Within PBE+U, Gd$_{2}$Mo$_{3}$Si$_{4}$ [P2$_{1}$/c] is found to have a largest spin moment on one atom of 6.900 μB.
K$_{2}$MgVF$_{7}$ [Imma] was studied in PBE+U, where its largest spin moment on one atom equals 1.890 μB.
Within LDA, HfMoTi2O8 [C222] is found to have a largest spin moment on one atom of 0.903 μB.
ZnMnO$_{2}$ [C2/m] was studied in PBE, where its largest spin moment on one atom equals 4.397 μB.
Cs$_{2}$K$_{2}$Co$_{2}$O$_{5}$ [P2$_{1}$/c] was studied in PBE+U, where its largest spin moment on one atom equals 2.840 μB.
Within PBE+U, SrFe$_{2}$P$_{2}$O$_{8}$ [R$\bar{3}$] is found to have a largest spin moment on one atom of 3.770 μB.
Ca$_{2}$Ni$_{7}$B$_{3}$ [P6/mmm] was studied in PBE, where its largest spin moment on one atom equals 0.000 μB.
Within PBE, VNi$_{3}$N [Pm$\bar{3}$m] is found to have a largest spin moment on one atom of 2.025 μB.
Within PBE, NbCoB$_{2}$ [Pnma] is found to have a largest spin moment on one atom of 0.000 μB.
CoCu [Pm$\bar{3}$m] was studied in PBEsol, where its largest spin moment on one atom equals 1.407 μB.
VP$_{2}$O$_{7}$ [P2$_{1}$] ((100) biaxial strain, ε = +1.2%) was studied in PBE, where its largest spin moment on one atom equals 0.799 μB, its energy relative to the unstrained cell equals 1.957 meV/atom and its mean in-plane stress, positive in tension equals 1.944 GPa.
PbMnSe$_{2}$ [I4$_{1}$/amd] (using the CaMnSe$_{2}$ cell parameters) was studied in PBEsol, where its largest spin moment on one atom equals 4.275 μB.
Within PBE, Ca$_{3}$Mn$_{4}$Pb$_{4}$ [I$\bar{4}$2m] is found to have a largest spin moment on one atom of 2.730 μB.
CdMn$_{2}$ZnTe$_{4}$ [Cm] ((001) biaxial strain, ε = -1%) was studied in PBEsol, where its largest spin moment on one atom equals 4.244 μB, its energy relative to the unstrained cell equals 1.198 meV/atom and its mean in-plane stress, positive in tension equals -0.512 GPa.
Within LAK, o-LiMnO$_{2}$ is found to have a largest spin moment on one atom of 3.615 μB. When it is measured, the ordered moment is 3.69 μB (for Mn, at 11 K, by neutron diffraction, on a powder).
Within PBE+U, Na$_{2}$InCrO$_{4}$ [C2/m] is found to have a largest spin moment on one atom of 2.875 μB.
α-MnTe [P6$_{3}$/mmc] was studied in RPBE, where its largest spin moment on one atom equals 4.194 μB. When it is measured, the ordered moment is 5 μB (NiAs type, for Mn).
SbInNi$_{2}$O$_{6}$ [R3] ((0001) biaxial strain, ε = +3%) was studied in PBE+D2, where its largest spin moment on one atom equals 1.430 μB. Experimentally, unstrained SbInNi2O6 (trigonal corundum-related Ni3TeO6 type, R3) has an ordered moment of 1.89 μB (for Ni, 1.7 K, neutron powder diffraction).
Within HSE06, AlVO$_{3}$ [Pm$\bar{3}$m] is found to have a largest spin moment on one atom of 1.977 μB.
Within mBJ, γ-HMnO$_{2}$ (+1.5% [100]/[010] shear strain) is found to have a largest spin moment on one atom of 3.593 μB.
GdYbAl$_{2}$O$_{6}$ [P$\bar{3}$m1] (under an applied pressure of 5 GPa) was studied in PBEsol (remark: 4f moments left out), where its largest spin moment on one atom equals 6.764 μB.
Ti$_{2}$Cl$_{3}$I$_{3}$ [Pm] was studied in vdW-DF-cx, where its largest spin moment on one atom equals 0.001 μB.
Within PBE+U, Gd$_{3}$Ru$_{6}$B$_{2}$Sn$_{2}$ [P$\bar{6}$2m] is found to have a largest spin moment on one atom of 6.920 μB.
Ca4Co6MoO16 [Fmm2] was studied in r²SCAN, where its largest spin moment on one atom equals 2.750 μB.
Re$_{4}$Co$_{3}$B$_{4}$ [P4/mbm] was studied in PBE, where its largest spin moment on one atom equals 0.140 μB.
Within HSE06, HfMoN$_{2}$F$_{2}$ [P$\bar{4}$m2] is found to have a largest spin moment on one atom of 1.804 μB.
Cs2MnSe2 [Ibam] (on the lattice of Cs2MnTe2) was studied in LDA, where its largest spin moment on one atom equals 4.547 μB.
Cs$_{2}$KHoCl$_{6}$ [Fm$\bar{3}$m] was studied in PBEsol, where its largest spin moment on one atom equals 3.798 μB.
Rb$_{2}$MnV$_{2}$O$_{8}$ [P4bm] was studied in PBE+U, where its largest spin moment on one atom equals 2.790 μB.
Within HSE06, CuCrS$_{2}$ [R3m] (biaxially strained by +3% in the (0001) plane, cell otherwise fixed) is found to have a largest spin moment on one atom of 3.109 μB. In the lab, unstrained CuCrS2 (R3m) shows an ordered moment of 2.37 μB (for Cr, by neutron diffraction).
Within PBE, La$_{3}$Ni$_{2}$CuZn$_{12}$ [P$\bar{6}$2m] is found to have a largest spin moment on one atom of 0.000 μB.
Bi$_{2}$FeScO$_{6}$ [P4/mmm] was studied in HSE06, where its largest spin moment on one atom equals 2.446 μB.